Simulation summary

CoAgSn2 [No. 31] / PBEsol / formation energy 0.04 eV per atom
ordered OsGe0.25Si0.75 [No. 146] / optB86b-vdW / computed lowest direct band-gap energy E_dir 0.536 eV
rock-salt CdTe [Fm-3m], -1.5% uniaxial strain along [110] / r2SCAN / DOS within ~0.2 eV of EF 0.336 states/eV per atom / average vF 5.115 10⁵ m/s / strain energy 1.085 meV/atom / uniaxial stress (tension positive) -0.814 GPa
In2AsBi [No. 115] / r2SCAN / DOS within ~0.2 eV of EF 0.398 states/eV per atom / average vF 10.29 10⁵ m/s
gadolinium oxytelluride [No. 139] / PBEsol / lattice parameter along the a axis 3.925 angstrom / cell parameter along the c axis 12.44 angstrom / mass per unit volume 8.215 g/cm³ / average nearest-neighbor distance 2.490 angstrom; vs measured: a = 3.96, c = 12.547 Å (powder X-ray diffraction)
Cd5ZnSSe5 [No. 6], uniaxial [010] strain of +3.6% / HSE06@PBE / computed lowest direct band-gap energy E_dir 1.256 eV
ordered Zr0.5Hf0.5GeSi [No. 5], uniaxial [001] strain of -1.5% / PBEsol / longest Si–neighbour distance in the first coordination sphere 3.431 angstrom / strain averaged over the two transverse directions 0.318 %
LaNiAg [No. 189] / PET-OMat-S (machine-learned potential) / bulk elastic modulus 71 GPa
ordered ZnSe0.5Te0.5 [No. 160], under biaxial strain of +0.5% in the (0001) plane / PBEsol / softest optical mode frequency at q = 0 (negative if unstable) 44.72 cm^-1
TiCoCu2 [No. 99] / MACE-MPA-0 (machine-learned potential) (remark: without LO-TO splitting) / maximum zone-center phonon frequency (no LO-TO splitting) 244 cm^-1
Fe7Co [No. 65], sheared by +1.2% between the [010] and [001] axes / PBE / net spin moment 2.29 μ_B/atom
BaSrO2 [R-3m], +2.25% shear strain between [0001] and [11-20] / PBEsol (remark: without LO-TO splitting) / maximum zone-center phonon frequency (no LO-TO splitting) 410 cm^-1
Sm2CoNiIn [Pbam] / PBE / cell volume per atom 21.2 Å³ per atom
In4Al2As5Sb [No. 8] / optB88-vdW (remark: doubtful: it includes the strain energy of another functional's geometry) / formation energy -0.28 eV per atom
BaZrO3 [I4/mcm] / PBEsol / softest optical mode frequency at q = 0 (negative if unstable) 19.53 cm^-1
EuCd2As2 [No. 164] / PBEsol / largest single-site spin moment (m_max) 6.590 μB
A-lanthanum sesquioxide, under biaxial strain of -3% in the (0001) plane / LDA / electron band mass 1.20 mₑ
paraelectric lithium metaniobate [No. 167], uniaxial ε_[1-100] = +3%, ε⊥ = 0 / PET-MAD-S 1.6 (machine-learned potential) / strain energy 7.717 meV/atom / uniaxial stress (tension positive) 7.586 GPa
Sn3S2Se4, ultrathin sheet, +0.8% in-plane biaxial strain / HSE06 (remark: doubtful) / CBM depth below vacuum 4.96 eV
β-elemental tin [No. 141], under biaxial strain of +2% in the (001) plane / PBE+D3 / DOS within ~0.2 eV of EF 0.484 states/eV per atom / average vF 12.63 10⁵ m/s
cubic lead(II) zirconate / vdW-DF-C09 (remark: doubtful) / hole conductivity effective mass (directional harmonic mean) 1.587 mₑ
BaSrSnTiO6 [No. 47] / r2SCAN / mass per unit volume 6.186 g/cm³ / average nearest-neighbor distance 2.155 angstrom / lattice parameter along the a axis 4.037 angstrom / cell length b 5.684 angstrom / cell parameter along the c axis 5.703 angstrom / mean Sn-site bond distance (CN = 6) 2.047 angstrom
Ir11Ni [No. 187] / optB88-vdW / DOS within ~0.4 eV of EF 1.315 states/eV per atom
LiNbO3-type GaFeO3 [No. 161] / PBEsol (remark: not the ground state) / net spin moment 0.99 μ_B/atom; vs measured: GaFeO3 (orthorhombic Pc2_1n, Pna21): saturation moment per atom 0.09 μB (ceramic, 5 K, vibrating sample magnetometry)